According to HSE06, Al substituting for Ga (Al_{Ga}) (site 2 of 2) in In4Ga3Sb7 [I-4m2] (1 in 6) has a calculated widest DOS gap near the Fermi level EF of 0.431 eV and a calculated occupied-unoccupied gap of 0.431 eV.
At the mBJ level, InAl3P4 [Pc] shows a calculated widest DOS gap near the Fermi level EF of 2.538 eV and a calculated occupied-unoccupied gap of 2.538 eV.
According to rVV10, AgBiSBr2 [Cmcm] has a calculated widest DOS gap near the Fermi level EF of 0.421 eV and a calculated occupied-unoccupied gap of 0.421 eV.
In the lab, undoped CuGeO3 (orthorhombic chain germanate, Pmma) shows a band gap of 3.5 eV (optical absorption). According to HSE06, Co substituting for Ge (Co_{Ge}) in orthorhombic CuGeO3 (1 in 6) (remark: not the ground state; doubtful) has a calculated widest DOS gap near the Fermi level EF of 1.118 eV, a calculated occupied-unoccupied gap of 0.854 eV, a total magnetic moment per cell of 3 μB and a largest local magnetic moment (spin contribution) of 3.088 μB.
In the lab, undoped SiO2 (phase not stated) shows a band gap of 9.0 eV (indirect). According to HSE06, Zn substituting for Si (Zn_{Si}) in alpha-cristobalite SiO2 (1 in 8) has a calculated widest DOS gap near the Fermi level EF of 4.253 eV, a calculated occupied-unoccupied gap of 0.706 eV, a total magnetic moment per cell of 2 μB and a largest local magnetic moment (spin contribution) of 0.444 μB.
Experiment gives V2O5 (Pmmn) a band gap of 2.23 eV. According to HISS, shcherbinaite (V2O5) (remark: doubtful: it relaxed to a cell whose proportions differ from the given one's by over 8%) has a calculated widest DOS gap near the Fermi level EF of 4.543 eV and a calculated occupied-unoccupied gap of 4.543 eV.
In the lab, Si (Cmcm) shows a band gap of 1.29 eV (powder, optical absorption edge). According to HSE06, open-framework Si (Si24) has a calculated widest DOS gap near the Fermi level EF of 1.139 eV and a calculated occupied-unoccupied gap of 1.139 eV.
Experimentally, undoped Cu2HgSnSe4 (tetragonal, I-42m) has a band gap of 0.17 eV. According to HSE06, Ru substituting for Sn (Ru_{Sn}) in stannite Cu2HgSnSe4 (1 in 5) has a calculated widest DOS gap near the Fermi level EF of 0.726 eV, a calculated occupied-unoccupied gap of 0.726 eV, a total magnetic moment per cell of 0.000 μB and a largest local magnetic moment (spin contribution) of 0.002 μB.
According to HSE06, a neutral native Na interstitial (Na_{i}) in RbNa4I5 [C2/m] (30-atom cell) has a calculated widest DOS gap near the Fermi level EF of 4.384 eV and a calculated occupied-unoccupied gap of 0.000 eV.
Measurements on Ag2SO3 (P21/c) find an optical gap of 3.31 eV (powder, UV-vis diffuse reflectance). At the WC level, Ag2SO3 [P21/c] shows a calculated widest DOS gap near the Fermi level EF of 2.186 eV and a calculated occupied-unoccupied gap of 2.186 eV.
According to HSE06, the neutral N vacancy (V_{N}) in MgLaNO [Pmc21] (32-atom cell) has a calculated widest DOS gap near the Fermi level EF of 0.905 eV, a calculated occupied-unoccupied gap of 0.905 eV, a total magnetic moment per cell of 1 μB and a largest local magnetic moment (spin contribution) of 0.035 μB.
As measured, Mg3N2 (anti-bixbyite, Ia-3) has a band gap of 2.8 eV. At the RS-DDH level, anti-B-sesquioxide-type Mg3N2 [C2/m] shows a calculated widest DOS gap near the Fermi level EF of 2.947 eV and a calculated occupied-unoccupied gap of 2.947 eV.